Task: estimate the r2SCAN+D3(BJ) result for ZnIn2GeO6 (space group R3).
Answer: frequency of the lowest Γ-point optical mode (negative values denote imaginary frequencies) 115.0 cm^-1, direction-averaged optical dielectric constant 4.280, direction-averaged n(0) 2.069 and birefringence (ne − no) -0.055

Experimentally, SiSe2 (bulk chain structure of edge-sharing tetrahedra, Ibam) at ambient pressure has a highest zone-centre phonon of 515 cm⁻¹ (Raman).
Task: estimate the rVV10 result for SiSe2 (space group Ibam) (at 8 GPa) (remark: without LO-TO splitting).
Answer: top zone-centre optical mode 489 cm^-1

Task: estimate the r²SCAN result for MgHfIrGa (space group F-43m).
Answer: low-frequency dielectric constant 33

Q: What does SG4 give for Li2SnF6 (space group P-31m)?
A: The low-frequency dielectric constant is 7.

Q: What does r²SCAN give for chalcopyrite MgSiAs2 (space group I-42d) (shear strain of +3.6% between the [001] and [100] directions) (remark: without LO-TO splitting)?
A: The top zone-centre optical mode is 394 cm^-1.

Task: estimate the r²SCAN result for Pd10ZnHg (space group C2/m).
Answer: near-Fermi-level density of states (DOS, window half-width ≈ 0.4 eV) 1.121 states/eV per atom

Task: estimate the LDA result for WH (space group P63/mmc) (-1.5% biaxial strain in the (0001) plane).
Answer: frequency of the lowest Γ-point optical mode (negative values denote imaginary frequencies) 148.3 cm^-1

Q: What does PBEsol give for ZnPb4Se2Te3 (space group I-4m2) (remark: without LO-TO splitting)?
A: The top zone-centre optical mode is 161 cm^-1.

Task: estimate the MACE-MPA-0 (machine-learned potential) result for Ca3Ag2Si (space group P4/mmm).
Answer: frequency of the lowest Γ-point optical mode (negative values denote imaginary frequencies) 59.50 cm^-1

Experimentally, AlN (phase not stated) has a thermal conductivity of 181 W/(m K) (ceramic, sintered with 8% YF3, yttrium aluminate second phase).
Q: What does r²SCAN give for rock salt AlN?
A: The orientation-averaged phonon thermal conductivity at 300 K is 76.09 W/(m·K) and the average κL at 300 K (isotopically pure) is 76.15 W/(m·K).

Q: What does PBEsol give for Hf2WSi6 (space group C222)?
A: The incompressibility is 172 GPa.

Q: What does HSE06 give for ordered W0.5Mo0.5Si0.5Ge1.5 (space group Cm) (ε_[100] = +0.5%, uniaxial)?
A: The theoretical Eg is 0.0 eV.

Task: estimate the PBEsol result for LiAgGa2Se4 (space group I-42m).
Answer: incompressibility 49 GPa

Q: What does r²SCAN give for Cu2MnZrTe4 (space group Fmm2)?
A: The incompressibility is 50 GPa.

Task: estimate the PET-OMAD-S (machine-learned potential) result for LaNiC2 (space group Amm2).
Answer: incompressibility 142 GPa

Q: What does r²SCAN give for AgMnAlTe3 (space group Cm) (remark: not the ground state; doubtful)?
A: The directional harmonic mean hole mass ⟨1/mh*⟩⁻¹ is 0.290 m0.

Q: What does WC give for Be3ZnS2Se2 (space group R3m)?
A: The theoretical Eg is 1.7 eV.

Task: estimate the MACE-MPA-0 (machine-learned potential) result for Ti2NAs (space group R3m) (remark: without LO-TO splitting).
Answer: top zone-centre optical mode 534 cm^-1

Task: estimate the LC-ωPBE result for ordered Zn0.2Hg0.8S0.8Te0.2 (space group I-4).
Answer: V/N 25 Å3/atom

Experimentally, unstrained Sr3NSb (Pm-3m) has a band gap of 1.15 eV (powder, diffuse reflectance).
Q: What does HSE12s give for antiperovskite Sr3NSb (space group Pm-3m) (-3% (001) biaxial strain, out-of-plane dimension fixed)?
A: The theoretical Eg is 0.7 eV.

Q: What does HSE06 give for Na2AuCoO4 (space group Cm) (+0.75% (100) biaxial strain)?
A: The net magnetic moment μ is 0.0 μB per atom.

Q: What does HSE06 give for ordered ZnSe0.4Te0.6 (space group I-4m2)?
A: The formation enthalpy is -0.7 eV per atom.

Task: estimate the r²SCAN result for ordered PdS0.5Se0.5 (space group P-4m2).
Answer: near-Fermi-level density of states (DOS, window half-width ≈ 0.2 eV) 0.268 states/eV per atom, Fermi-surface average of vF 1.976 10⁵ m/s, Voigt–Reuss–Hill shear modulus 17.10 GPa, E_Hill 48.54 GPa, C11 138.6 GPa and C12 45.90 GPa

Q: What does SevenNet-l3i5 (machine-learned potential) give for MgTiCuZn (space group F-43m) (+3% (110) biaxial strain)?
A: The frequency of the lowest Γ-point optical mode (negative values denote imaginary frequencies) is 100.4 cm^-1.